Simulation summary

rhombohedral SrHgO₂ (R3̄m), +1.5% equibiaxial strain in (0001), other strain components zero / PBEsol / elastic strain energy: 2.843 meV per atom / mean biaxial stress (tension positive): 1.570 GPa
rock-salt MgS (Fm3̄m), under 10 GPa / PBEsol / cell parameter a: 5.004 Å / ρ_calc: 2.987 g/cm3 / average nearest-neighbor distance: 2.502 Å / minimum first-shell coordination distance d_min of Mg: 2.502 Å / longest Mg–X distance (X = first-shell neighbor): 2.502 Å / relative volume variation: -9.753 %; vs experimental value: MgS (Fm-3m) at ambient pressure: density 2.68 g/cm³ (pycnometry); MgS (cubic, Fm-3m) at ambient pressure: a = 5.2 Å (298 K)
bct In, under 0.5 GPa / PBEsol / ρ_0λ within the basal plane: 6.625 10⁻¹⁶ Ω m² / c-axis resistivity scaling figure of merit (ρ_0λ): 7.459 10⁻¹⁶ Ω m²
cubic NbMo (Pm3̄m), periodic 1/1 multilayer / r2SCAN / density of electronic states g(E) within roughly 0.4 eV on either side of the Fermi level: 0.639 states/eV per atom / G_H: 77.44 GPa / isotropic Young's modulus in the Voigt–Reuss–Hill (VRH) scheme: 208.4 GPa / Drude plasma energy ħω_p averaged over directions: 8.349 eV / ρ_0λ averaged over transport directions: 6.529 10⁻¹⁶ Ω m² / Poisson's ratio (Hill): 0.345
orthorhombic SrCaFe₄As₄ (Cmmm) / PBEsol / Ca–neighbour distance averaged over the 16 closest atoms: 3.226 Å
tetragonal NaFeAs (P4/nmm) / PBEsol / density of electronic states g(E) within roughly 0.2 eV on either side of the Fermi level: 0.539 states/eV per atom / G_H: 34.75 GPa / isotropic Young's modulus in the Voigt–Reuss–Hill (VRH) scheme: 85.21 GPa / elastic stiffness c11: 123.2 GPa / elastic stiffness c12: 39.86 GPa / elastic stiffness c13: 29.94 GPa
tetragonal CdInGaTe₄ (I4̄) / PET-OMAD-S (machine-learned potential) / compression modulus: 27 GPa
Au2S (Pn-3m) / HSE06@PBE / computed band-gap energy: 2.57 eV
CaAlSiH (P3m1) / GLLB-SC / computed band-gap energy: 1.05 eV
wurtzite ZnTe (P6₃mc), (0001)-plane biaxial strain: -1.2% / PBEsol / lowest zone-centre optic mode frequency (negative when imaginary): 40.85 cm-1 / κ_l,avg (300 K): 17.66 W/m·K / κ_lat ⊥ c at room temperature: 17.59 W/m·K / average lattice thermal conductivity of the isotopically pure crystal at room temperature: 18.39 W/m·K; vs experimental value: unstrained ZnTe (F-43m): thermal conductivity 18 W/(m K) (300 K), thermal conductivity 0.18 W/(cm K) (300 K, lattice part)
trigonal Mg₃LuSc₂ (P3̄m1) / rev-vdW-DF2 (remark: doubtful: the cell isn't fully relaxed) / formation enthalpy: -0.01 eV atom⁻¹
C15 HfZn₂ (Fd3̄m) / PBEsol / ρ_calc: 10.86 g/cm3 / average nearest-neighbor distance: 2.704 Å / cell parameter a: 7.232 Å / ⟨d⟩ from the Zn site to its 6 NNs: 2.557 Å; vs experimental value: a = 7.32 Å (experimental value quoted from Drašner and Blažina)